At the r2SCAN, from the optical spectrum level, BaAu₂Sn₂ [P4/nmm, tetragonal] shows a free-carrier plasma energy of 4.97 eV.
At the r²SCAN level, LuFeB₄ [Cmmm, orthorhombic] shows a bulk modulus K of 208 GPa.
According to r2SCAN+rVV10, AgTaSe₂ [P6₃/mmc, hexagonal] has a cell volume per atom of 21.2 A^3/atom.
At the optB86b-vdW level, Be(NO3)2 [I-42d] shows a formation energy of -0.85 eV atom⁻¹.
At the r²SCAN level, LiZrCu₄ [F4̄3m, cubic] shows a solar absorptance of a flat surface of 35 %, a localized surface plasmon resonance quality factor −ε_1/ε_2 at 633 nm of 0.74, a reflectivity R(λ = 633 nm) of 66 %, a daylight transmittance at a film thickness of 10 nm of 34 %, an absolute reflectance anisotropy between polarizations at 633 nm of 0 points and a mean interband contribution to Im ε between 800 and 2500 nm of 55.0.
At the PBEsol, at 300 K with vibrations level, antiperovskite Sc₃AlN shows an atomic volume at 300 K with phonon contributions (PBEsol) of 16.87 A^3/atom.
According to HSE06, ilmenite AgSbO3 [R-3] has a calculated smallest direct gap of 1.85 eV. As measured, AgSbO3 (Fd-3m) has a band gap of 2.3 eV (powder, spectroscopic ellipsometry).
At the r2SCAN, of the electrons alone, at long wavelengths level, Cs₂AsCl₅ [I4mm, tetragonal] shows a birefringence of 0.138 and a refractive index n of 1.703.